DFT results

crystal, space group, system, functional, remark, result, lab value
ScPd₂Ni, P4/mmm, no spin, WC, doubtful: it includes the strain energy of another functional's geometry, ΔE relative to the ferromagnetic (FM) start 0.79 meV per Ni atom, -
C₁₄H₂₄N₂NiO₁₅P₄, C2/c, at 1 GPa, LDA, -, highest spin moment of any atom 1.518 Bohr magnetons, -
In₂Al₅P₅Sb₂, R3m, -1.5% uniaxial strain along [11-20], HSE06, -, unit-cell parameter a 4.091 Å; lattice constant c 70.61 Å; density ρ 3.751 g/cm³; mean nearest-neighbour (NN) spacing 2.455 Å; shortest P–neighbor distance in the first coordination shell 2.353 Å; longest P bond length in the first coordination shell 2.562 Å, -
La4SbP2Te, P2/m, -, MS0, -, formation energy per atom -1.64 eV per atom, -
SrHgF4, Cmcm, -, HSE06, -, computed VBM–CBM gap 3.36 eV, -
C₂N₄O₄S₃, C2/c, "-3% biaxial strain in the (001) plane, other dimensions held", r2SCAN+D3(BJ), -, "harmonic average of the effective mass of holes over crystal directions 2.838 m₀; E_strain 2.943 meV per atom; average in-plane normal stress (+ tensile, − compressive) -1.206 GPa", -
orthorhombic sodium borofluoride, -, +1.2% uniaxial strain along [001], LDA, -, computed minimum direct energy gap 8.377 eV, -
2H-MoTe2, P63/mmc, +1.5% biaxial strain in the (11-20) plane, LDA, -, volume 24.7 Å³/atom, unstrained MoTe2 (P63/mmc): volume 24.96 Å³/atom (diffraction)
CaHfNb₂O₈, I4̄m2, -, DD-r2SCANH, -, threshold energy for strong absorption (10 per micrometer) 6.801 eV; R at 589 nm 10.44 %; optical constant n at 589 nm 1.955; absorption index k at 589 nm 0.000; optical constant n at 193 nm 2.511; absorption index k at 193 nm 0.014, -
C14H22Cl2Cu2N4O2, P-1, at 6 GPa, rVV10, doubtful: the cell isn't fully relaxed; without LO-TO splitting, maximum zone-center phonon frequency (no LO-TO splitting) 3245 cm⁻¹, -
ScBi₂O₄Cl, P4/mmm, -, HSE06, -, computed minimum direct energy gap 2.951 eV; harmonic average of the effective mass of holes over crystal directions 0.803 m₀, -
KGdSSe, R3m, -, r2SCAN, -, formation energy per atom -2.08 eV per atom, -